We ran r²SCAN on Pd₃BaO₄ (Cmmm, No. 65) and found that its V/N is 16.2 Å3/atom. When Mg₂SnCdO₄ (Pmm2, No. 25) is calculated with vdW-DF-cx (remark: doubtful: it relaxed to a cell whose proportions differ from the given one's by over 8%), the V/N is 15.2 Å3/atom. When Cs2NiBrCl5 (I4mm) (-1.2% biaxial strain in the (001) plane) is calculated with PET-OMat-S (machine-learned potential), the V/N is 31.9 Å3/atom. We ran rigid-ion Morse (force field) on B2 SrO (at 10 GPa) and found that its V/N is 13.6 Å3/atom. Experiment gives SrO (Fm-3m) at ambient pressure a volume of 17.01 Å³/atom (diffraction). We ran PET-MAD-S 1.6 (machine-learned potential) on Hg₂Ag₃CuSi₂S₈ (P1, No. 1) and found that its V/N is 21.6 Å3/atom. We ran GAM on Si5Ge4Sn (Imm2) (at 6 GPa) and found that its V/N is 21.6 Å3/atom. When Zr₃HfO₈ (P422, No. 89) is calculated with r²SCAN+SOC, the V/N is 11.1 Å3/atom. When Al₄NAs₃ (Amm2, No. 38) (at 4 GPa) is calculated with r²SCAN, the V/N is 18.4 Å3/atom.